Calculated properties

Q: What does r2SCAN+D3(BJ) give for gold monosulfide (AuS) in P2$_1$/c?
A: The unit-cell edge length a is 6.398 Å, the lattice constant b is 4.299 Å, the lattice parameter c is 6.437 Å, the density is 9.388 g/cc, the avg. NN distance r$_{NN}$ is 2.327 Å and the β (conventional cell) is 113.7 °.

Q: What does HSE give for In$_8$As$_7$Sb in R3 (+3% uniaxial strain along [11-20])?
A: The calculated band gap is 0.3 eV.

Task: estimate the LAK result for Sr2MnNbO6 in Fm-3m (started as Fm-3m) (remark: doubtful: it includes the strain energy of another functional's geometry).
Answer: enthalpy of formation -2.9 eV per atom

Task: estimate the HSE result for chalcopyrite AGS (+1.6% biaxial strain in the (100) plane).
Answer: cell volume per atom 22 Å3/atom
When unstrained AgGaS2 (I-42d) is measured, the volume is 21.30 Å³/atom (diffraction).

Task: estimate the SevenNet-l3i5 (machine-learned potential) result for SiW2AlC2 in P63/mmc.
Answer: enthalpy of formation 0.3 eV per atom

Q: What does GGA-PBEsol give for CrMnNi6 in P4/mmm?
A: The enthalpy of formation is -0.1 eV per atom.

Q: What does DFT-LDA give for MgCdScN in R3m?
A: The density of states N(E) averaged over approximately E$_F$ ± 0.4 eV is 0.584 states/eV per atom.

Task: estimate the RPA@r2SCAN result for Zr$_4$RuNi in P4/mmm.
Answer: enthalpy of formation -0.3 eV per atom

Task: estimate the GGA-PBEsol result for LaYFe$_2$CGe$_2$ in Cm (-0.5% uniaxial strain along [100]).
Answer: calculated band gap 0.0 eV

Task: estimate the r²SCAN result for V$_3$Pd$_2$Pt in P4/mmm (+0.8% uniaxial strain along [110]).
Answer: unit-cell edge length a 2.677 Å, lattice parameter c 11.68 Å, density 11.13 g/cc, avg. NN distance r$_{NN}$ 2.677 Å, min. V–1NN distance 2.677 Å and d$_{max}$ from V to its first coordination shell 2.727 Å

Task: estimate the HSE result for SnPb$_2$TeO$_4$Br$_2$ in Amm2 (+1.2% biaxial strain in the (100) plane).
Answer: calculated band gap 2.3 eV

Task: estimate the r2SCAN+rVV10 result for MnCr$_2$Co$_5$ in Cmmm.
Answer: cell volume per atom 10 Å3/atom